Calculated properties

Formula	Space group	Theory	Remark	Result	expt.
monoclinic Cu<sub>2</sub>In<sub>2</sub>S<sub>2</sub>Se<sub>3</sub>Zn	Cm	r²SCAN	-	lowest Γ-point phonon frequency excluding acoustic modes (imaginary reported as negative) 42.71 cm^-1	-
monoclinic BrCa<sub>2</sub>ClO<sub>2</sub>	C2/m	MACE-MPA-0+D3(BJ) (machine-learned potential)	-	atomic volume 21 Å3/atom	-
orthorhombic molybdenum monocarbide (MoC)	Cmcm	HISS	-	near-Fermi-level density of states (DOS, window half-width ≈ 0.2 eV) 0.365 states/eV per atom; Fermi velocity averaged over the Fermi surface 7.745 10⁵ m/s	-
rubidium potassium chloride (RbKCl2)	No. 166	HSE12s	-	calculated min. direct gap 6.387 eV	-
NiCu2	I4/mmm	HSE	without LO-TO splitting	highest Γ-point phonon frequency 244 cm^-1	-
orthorhombic Ag<sub>2</sub>Ca<sub>3</sub>Ga	Cmmm	GGA-PBEsol	without LO-TO splitting	highest Γ-point phonon frequency 186 cm^-1	-
tetragonal B<sub>2</sub>ReTi<sub>2</sub>	P4/mbm	BEEF-vdW	-	ΔH<sub>f</sub> -0.8 eV atom⁻¹	-
Heusler Co<sub>2</sub>GaMn	Fm-3m	HSE12s	doubtful; without LO-TO splitting	highest Γ-point phonon frequency 239 cm^-1	Co2GaMn (Fm-3m): highest zone-centre phonon 260 cm⁻¹ (film, room-temperature infrared reflectance and transmittance)